First-principles data

According to RPBE, V_Hf^× in HfTi3O8 (space group #115) (48-site supercell, all Δμ = 0 relative to the elemental phases) (remark: doubtful: it includes the strain energy of another functional's geometry) has an E_form of 15.2 eV.
According to rev-vdW-DF2, a two-dimensional structure of MoWTe4 (space group #12) (1L nanosheet) has an IP of 5.0 eV.
Measurements on CdTe (F-43m) find a formation enthalpy of -100 kJ/mol (zincblende). At the PW91 level, CdTe (remark: doubtful: it includes the strain energy of another functional's geometry) shows a formation energy per atom of -0.5 eV/atom.
According to PBE, NbW2MoS8 (space group #187) (remark: doubtful) has an electronic density of states near the Fermi level (within about 0.4 eV) of 0.187 states/eV per atom.
According to PBEsol, a (110)-oriented VPtSi surface (space group #216) (6.1 Å thin film) has an electronic density of states near the Fermi level (within about 0.2 eV) of 0.843 states/eV per atom, a spin polarisation of the electronic states near the Fermi level of 3.72 % and a maximum local spin moment of 1.222 Bohr magnetons.
At the PBEsol level, ScTe (space group P63/mmc) shows an electronic density of states near the Fermi level (within about 0.4 eV) of 0.597 states/eV per atom.
According to r2SCAN, Li substituting for Zn in BaZnSbF (space group P4/nmm) (1 in 8) has a lattice parameter a of 4.449 angstrom, a c-axis lattice parameter of 9.774 angstrom, a mean dopant–neighbour distance over the 4 closest atoms of 2.783 angstrom and a volume change per atom of 0.246 %.
At the PBEsol level, a (11-20)-oriented GeSi3 surface (space group #156) (d_slab = 7.7 Å, hydrogen termination) shows an IP of 4.8 eV.
At the r2SCAN level, Hg substituting for Cd in MgCdZn2S4 (space group P3m1) (1 in 4) shows a lattice parameter a of 3.936 angstrom, a c-axis lattice parameter of 12.98 angstrom, a mean dopant–neighbour distance over the 4 closest atoms of 2.525 angstrom and a volume change per atom of 0.124 %.
According to PBEsol, Pt6Si2Ge (space group #174) (remark: doubtful: the cell and its end members may not have kept one structure) has an energy of mixing ΔE_mix (reference states: Pt2Ge and Pt2Si, both in space group P-62m) of -8.582 meV per atom.
According to PBEsol, Ge_Si (next to 2 Co, 2 Ni and 6 Si) in CoNi3Si8 (space group #65) (1/16 substitution) has a lattice parameter a of 7.611 angstrom, a cell parameter along the b axis of 10.74 angstrom, a c-axis lattice parameter of 3.801 angstrom, a mean dopant–neighbour distance over the 10 closest atoms of 2.556 angstrom and a volume change per atom of 1.145 %.
According to vdW-DF-cx, a (100)-oriented Sr4PdPb surface (space group #31) (8.0 Å thin film) (remark: doubtful: the gap is so narrow that the bands may be crossed or inverted) has a calculated minimum vertical band gap of 0.087 eV.
According to PBE+SOC, a film with its surfaces parallel to the (11-20) planes of Bi (around 9 Å in thickness) (remark: doubtful) has an electronic density of states near the Fermi level (within about 0.2 eV) of 0.325 states/eV per atom.
According to r²SCAN+D3(BJ), V_Ga^× (site 2 of 3) in InGa3S4 (space group #156) (simulation box of 32 atoms) has a mean outward displacement of first-shell atoms from the defect site of 0.005 angstrom and a maximum change in position of a host atom of 0.690 angstrom.
According to MS2, S_N (next to 1 Cr and 3 Fe) in CrFeN2 (space group #156) (25% S substitution) has an electronic density of states near the Fermi level (within about 0.4 eV) of 0.454 states/eV per atom, a spin polarisation of the electronic states near the Fermi level of 0.29 %, a cell spin magnetic moment of 4.851 Bohr magnetons and a maximum local spin moment of 1.859 Bohr magnetons.
At the r²SCANh level, GeSi5 (space group P-3m1) shows a calculated largest energy gap near the Fermi level of 0.982 eV and a calculated HOMO-LUMO gap of 0.982 eV.
According to AM05, a (100)-oriented NbMo surface (space group #65) (8.0 Å thin film) has an E_vac − EF of 3.2 eV.
According to vdW-DF-cx, a (0001) film of Ti (about 12 Å thick, with Cu for the outermost Ti) (remark: doubtful) has an electronic density of states near the Fermi level (within about 0.2 eV) of 0.586 states/eV per atom.
At the PBEsol level, KNa4CuSb2 (space group #166) shows a directionally averaged hole effective mass (harmonic mean) of 0.380 m0, a max. Γ phonon freq. (computed cell) of 256.1 1/cm and an energy of mixing ΔE_mix (reference states: K5CuSb2 and Na5CuSb2, both in space group R-3m) of -9.266 meV per atom.
At the MACE-MPA-0+D3(BJ) (machine-learned potential) level, Hf2ZrTiO8 (space group Pmmm) shows a volume per atom of 12 Å³ per atom.
According to PBE, a neutral In vacancy (site 1 of 2) in In2Ga3AlP6 (space group P1) (24-atom cell, from the pure elements) (remark: doubtful) has an E_form of 3.8 eV.
According to PBEsol, the (11-20) surface of InAlN2 (space group P3m1) (5.0 Å film) has a surface formation energy of 1.7 J m⁻².
According to PBE, a two-dimensional structure of WMoSTe3 (space group #12) (2L) has an electron affinity of 4.1 eV.
Experimentally, HgTe (F-43m) has a shear modulus of 14.6 GPa (290 K, Hill average from single-crystal stiffnesses), a Young's modulus of 39.4 GPa (290 K, Hill average from single-crystal stiffnesses), a C11 of 53.6 GPa (cubic), a C12 of 36.6 GPa (cubic), a C44 of 20.4 GPa (single crystal, 290 K) and a Poisson's ratio of 0.344 (isotropic average of measured elastic constants). At the LDA level, HgTe (space group #216) shows a G_VRH of 14.54 GPa, a Young's modulus (Voigt–Reuss–Hill average) of 39.49 GPa, an elastic constant C11 of 57.27 GPa, an elastic constant C12 of 41.09 GPa, an elastic constant C44 of 21.51 GPa and a Voigt-Reuss-Hill Poisson ratio ν_VRH of 0.358.
At the rVV10 level, W_Ta^× in TaNbW5Mo (space group #160) (32-site supercell, all Δμ = 0 relative to the elemental phases) (remark: doubtful: it includes the strain energy of another functional's geometry) shows an E_form of 0.1 eV.
At the r2SCAN level, Ga2BSbAs2 (space group #156) shows a volume per atom of 21 Å³ per atom.
According to LDA, FeCo2 (space group I4/mmm) has an electronic density of states near the Fermi level (within about 0.2 eV) of 1.089 states/eV per atom, an avg. Fermi velocity vF of 2.986 10⁵ m/s, a spin polarisation of the electronic states near the Fermi level of -21.03 % and a maximum local spin moment of 2.349 Bohr magnetons.
At the r2SCAN level, a (11-20)-oriented Ca2P surface (space group #166) (18.7 Å thin film) shows an E_vac − EF of 2.9 eV.
At the PET-OMAD-S (machine-learned potential) level, In2AlAs2Sb (space group #156) shows a min. optical phonon freq. at Γ (imag. as negative) of 35.76 1/cm.
Measurements on bulk Bi2Se2Te (alloy, R-3m) find a band gap of 0.25 eV (ARPES at 10-80 K). According to HSE06@PBE, a sheet of skippenite (Bi2Se2Te) (space group R-3m) (3 layers) has a calculated band gap Eg of 1.1 eV.
At the PBE level, the (110) surface of Ti2AgZn (space group P4/mmm) (6.0 Å film) shows an electronic density of states near the Fermi level (within about 0.2 eV) of 1.272 states/eV per atom, a spin polarisation of the electronic states near the Fermi level of -9.44 % and a maximum local spin moment of 0.308 Bohr magnetons.
At the PBEsol level, a (010)-oriented BaN2 surface (space group #15) (8.7 Å thin film) shows an E_vac − EF of 1.9 eV.